Calculated properties

N [P42/mnm] / SCAN+rVV10 / calculated VBM–CBM gap: 6.98 eV [experiment: N2 (Pa-3): optical gap 8.5 eV (film, 6 K, VUV absorption)]
Cs2Rb2KCuP2 [R-3m] / PBEsol / calculated VBM–CBM gap: 0.77 eV